Calculated properties

* monoclinic Al$_{6}$As$_{3}$P$_{2}$Sb (#8): MACE-MPA-0 (machine-learned potential) bulk modulus 81 GPa
* tetragonal silver indium telluride (AgInTe$_{2}$) (#122), (110) face, 4.5 Å thick film: DFT (PBE) calculated smallest direct gap 1.512 eV [experiment: bulk AgInTe2 (I-42d): smallest direct gap = 1.12 eV (300 K, absorption)]
* cubic Ag$_{2}$O(111) slab, 8.1 Å thick film: r2SCAN meta-GGA calculated smallest direct gap 0.722 eV [experiment: bulk Ag2O (Pn-3m): band gap = 1.2 eV (300 K)]
* orthorhombic lead tin oxide (PbSnO$_{3}$) (#63), neutral Pb antisite on the Sn site, 30-atom simulation cell: r2SCAN+D3(BJ) mean outward shift of the defect site's first shell of neighbours 0.090 Å, largest shift of a host atom 0.098 Å
* trigonal Pb$_{3}$S$_{2}$Se (#164): SevenNet-0 (machine-learned potential) volume 28.1 Å³ per atom
* anatase-type O$_{2}$Zr(001) slab (#141), 5.3 Å thick film: optB88-vdW calculated smallest direct gap 3.546 eV [experiment: bulk O2Zr (monoclinic, P21/c): smallest direct gap = 5.3 eV (electron energy loss spectroscopy)]
* hexagonal intermetallic Ag$_{6}$GaSn (#187): DFT (PBEsol) formation energy -0.03 eV per atom
* rhombohedral Cd$_{6}$SSe$_{5}$ (#146), Au at the Cd position (site 3 of 4), 1-in-12 replacement: r2SCAN+D3(BJ) (remark: doubtful) net spin moment of the cell 0.473 μB, largest spin moment on one atom 0.107 μB
* YScInN3 (Imm2), (010) surface, 9.5 Å film: DFT (PBEsol) electron affinity 2.58 eV
* rhombohedral Al$_{4}$As$_{4}$GaSb(11$\bar{2}$0) slab (#160), 6.2 Å thick film: DFT (PBE) surface energy 0.64 J/m²
* hexagonal intermetallic CaCoAuAl$_{9}$ (#187), Si at the Al position (10-fold site), 1-in-18 replacement: DFT (PBEsol) substitution energy 0.54 eV
* tetragonal lead tin oxide (PbSnO$_{2}$) (#129), two-dimensional (2D) nanosheet, 2L: PBE+D3(BJ) calculated smallest direct gap 2.237 eV
* monoclinic Al$_{6}$AsP$_{3}$Sb$_{2}$(100) slab (#5), 18.4 Å thick film: DFT (PBE) surface energy 0.61 J/m²
* ScAlCO (P63mc), neutral Sc interstitial, 32-atom cell: DFT (PBEsol) largest shift of a host atom 0.245 Å
* orthorhombic intermetallic MnFeCo (#42): DFT (PBE) net magnetic moment 1.96 μB per atom
* orthorhombic zirconium titanium silicide (ZrTiSi$_{2}$) (#26), (010) face, 5.1 Å thick film: BLYP density of states within about 0.2 eV of the Fermi level 1.174 states/eV per atom
* rock-salt InN (Fm-3m), (110) surface, 6.7 Å film: DFT (PBE) mean distance to the nearest neighbour 2.234 Å, distance between the film's outermost nuclei 4.886 Å, shortest distance between two atoms 2.202 Å
* orthorhombic tin hafnium oxide (SnHfO$_{4}$) (#65), (100) face, 13.5 Å thick film: r2SCAN meta-GGA ionization potential 7.76 eV
* orthorhombic GeS (Pnma), sheet, 3 layers: r2SCAN meta-GGA electron affinity 3.54 eV [experiment: GeS (Pnma): electron affinity = 4.11 eV (photoemission ionisation energy minus band gap)]
* cubic intermetallic FeCo (#221): EAM (force field) volume 11.4 Å³ per atom [experiment: volume = 11.66 Å³/atom (diffraction)]
* orthorhombic titanium molybdenum nitride (Ti$_{3}$MoN$_{2}$) (#44), neutral interstitial B atom, -3% equibiaxial strain parallel to (001) ({001} of the underlying tetragonal lattice), 30-atom simulation cell, pure elements as reservoirs: DFT (PBE) formation energy -0.43 eV
* Co (Fm-3m), (110) surface, 5.0 Å film: DFT (PBE) surface energy 2.43 J/m² [experiment: Co (Fm-3m): mean surface energy = 2.282 J/m² (high temperature, near melting point)]
* monoclinic Ag$_{10}$PS$_{8}$Sb (#8), neutral interstitial Cu atom, 40-site supercell, all Δμ = 0 relative to the elemental phases: PW91 (remark: doubtful: it includes the strain energy of another functional's geometry) formation energy 1.02 eV
* aluminum antimonide (AlSb), film with its surfaces parallel to the (110) planes, roughly 8 Å in thickness, outermost Sb sites occupied by Bi: HSE06 hybrid DFT calculated band gap 0.00 eV